Calculated properties

r2SCAN+U run on CaCuPt2O6 in No. 12 finished: bulk modulus = 185 GPa
r2SCAN meta-GGA run on Ge3Sb4 in No. 166 finished: spin polarisation of the current, negative for the minority spin = 0.00 %, lowest plasma frequency of any direction = 5.74 eV, highest plasma frequency of any direction = 6.05 eV, resistivity times mean free path = 14.3 10⁻¹⁶ Ω m², resistivity times mean free path, along the best axis = 13.8 10⁻¹⁶ Ω m², resistivity times mean free path, along the worst axis = 15.5 10⁻¹⁶ Ω m²
r2SCAN meta-GGA run on Ag2ZnSnTe4 in No. 82 finished: density = 5.87 g/cm³, energy above competing phases = -11 meV/atom, cohesive energy = 2.72 eV/atom
r2SCAN meta-GGA run on (100)-oriented c-Zr3N4 surface in No. 220 finished: surface energy = 2.10 J/m²
r2SCAN meta-GGA run on HfTiB4 in P6/mmm, (11-24) surface finished: surface energy = 3.28 J/m²
r2SCAN+rVV10 run on K11Bi5O12 in Cm finished: frequency of ²⁰⁹Bi's highest NQR line = 249.3 MHz
r2SCAN+rVV10 run on Ba4Al4Ge3Si in No. 194 finished: density = 4.48 g/cm³, energy above competing phases = -3 meV/atom, cohesive energy = 3.97 eV/atom, states at Fermi level = 0.44 per eV per atom
r2SCAN meta-GGA run on Ti2Ni2Cd in P4/mbm finished: net moment = 0.00 μB per atom
r2SCAN+D4 run on AlVTe2O8 in No. 14 finished: volume = 12.8 Å³ per atom [observed: volume = 13.05 Å³/atom (298 K, diffraction)]
HSE06+D3 run on Bi2Se3 in R-3m finished: volume = 27.3 Å³ per atom [observed: volume = 28.38 Å³/atom (diffraction)]
r2SCAN meta-GGA run on (01-18)-oriented Cs2Au3Zn3 surface in No. 166 finished: surface energy = 0.43 J/m²
Meep, on r2SCAN run on TiTaRe2 in No. 225, gap: HSE06, wavelength: 365, period: 100, width: 30, height: 100 finished: wire-grid extinction ratio at 365 nm = 36.8 dB, wire-grid transmittance at 365 nm = 70 %